According to DFT-r2SCAN, Ge2Bi2SeTe4 (Cm) (remark: doubtful: the gap is so narrow that the bands may be crossed or inverted) has a theoretical Eg (direct) of 0.317 eV. According to AM05, NaAgClI (R3m, #160) (external pressure of 2 GPa) has a theoretical Eg (direct) of 1.966 eV. Measurements on Si3N4 (c (cubic), Fd-3m) find a band gap of 4.8 eV. According to TPSS, beta-Si₃N₄ (P6₃/m, #176) has a theoretical Eg (direct) of 4.641 eV. At the HSE03 level, Pb₂ZrTiO₆ (Pmm2, #25) (ε_biax = +1% in the (001) plane, all other strains zero) shows a theoretical Eg (direct) of 3.397 eV. As measured, unstrained BiOCl (P4/nmm) has a smallest direct gap of 3.5 eV (298 K, optical absorption). According to HSE06@PBE, tetragonal BiOCl (P4/nmm, #129) (uniaxial strain ∥ [110]: +4.5%) has a theoretical Eg (direct) of 3.682 eV. At the DFT-r2SCAN level, ordered Zr₀.₂₅Hf₀.₇₅O₂ (Cmmm, #65) (with the lattice vectors of ZrTi₃O₈) shows a theoretical Eg (direct) of 4.723 eV. According to DFT-r2SCAN, KCaI₃ (P4/mbm, #127) has a theoretical Eg (direct) of 4.300 eV. In experiments on unstrained BaZrO3 (cubic perovskite, Pm-3m), the smallest direct gap is 5.3 eV (Gamma-Gamma). According to HSE06@PBE, cubic perovskite BaZrO₃ (biaxially strained by -0.8% in the (110) plane) has a theoretical Eg (direct) of 5.189 eV. According to rSCAN, MgPbGe2N4 (Cm) (at 2.5 GPa) has a theoretical Eg (direct) of 1.733 eV. At the PBE+D3(BJ) level, Ca₃Ga₂O₅Cl₂ (I4/mmm, #139) (uniaxial strain ∥ [110]: +1%) shows a theoretical Eg (direct) of 3.244 eV. At the DFT-HSE06 level, CdSnO₂ (P4mm, #99) (external pressure of 2 GPa) shows a theoretical Eg (direct) of 1.669 eV. According to r²SCANh, Ba2TiSnO6 (Fm-3m) has a theoretical Eg (direct) of 4.335 eV. According to DFT-PBE, In2Al2PSbAs2 (C2) (on the lattice of In2Ga2PSbAs2) has a theoretical Eg (direct) of 0.502 eV. At the HSE06@PBE level, Pb₂HfZrO₆ (R3m, #160) (external pressure of 3 GPa) shows a theoretical Eg (direct) of 4.040 eV. At the BLYP level, a sheet of InSb3Te6 shows a theoretical Eg (direct) of 0.761 eV. At the HSEsol level, ordered Sc₀.₅Ga₀.₅N (P3m1, #156) (biaxially strained by +3% in the (112̄0) plane) shows a theoretical Eg (direct) of 3.086 eV. Experiment gives SiO2 (P42/mnm) at ambient pressure an optical gap of 8.75 eV (single crystal, 290 K, optical absorption threshold). According to DFT-r2SCAN, SiO₂ (I4₁/amd, #141) (external pressure of 4 GPa) has a theoretical Eg (direct) of 8.148 eV. According to DFT-PBE, In3AlN4 (R3m) (remark: doubtful: the gap is so narrow that the bands may be crossed or inverted) has a theoretical Eg (direct) of 0.033 eV. At the mBJ level, TiSi2GeO8 (P-1) shows a theoretical Eg (direct) of 3.131 eV. Experiment gives unstrained In0.5Ga0.5P (alloy, F-43m) a band gap of 1.9 eV (295 K). At the MS2 level, CuAu-type In₀.₅Ga₀.₅P (biaxially strained by +1.5% in the (001) plane) shows a theoretical Eg (direct) of 1.133 eV. At the HSE06@PBE level, Ge2OF2 (C2/m) (-0.5% biaxial strain in the (001) plane) shows a theoretical Eg (direct) of 4.292 eV. As measured, HfO2 (monoclinic, P21/c) at ambient pressure has a smallest direct gap of 5.61 eV (powder, 300 K, diffuse reflectance). According to PBE0@PBE, tetragonal HfO₂ (external pressure of 8 GPa) has a theoretical Eg (direct) of 7.310 eV. Experimentally, GaN (wurtzite, P63mc) has a band gap of 3.5 eV. According to GW (G0W0 from PBE), GaN (P6̄m2, #187) has a theoretical Eg (direct) of 2.536 eV. When CuGaS2 (I-42d) is measured, the band gap is 2.35 eV (powder, 295 K, diffuse reflectance). At the DFT-PBEsol level, chalcopyrite CuGaS₂ shows a theoretical Eg (direct) of 0.803 eV.